Calculated properties

[PBE] xenotime YPO4 [I41/amd]: volume = 12.3 Å³ per atom [measured: volume = 11.87 Å³/atom (diffraction)]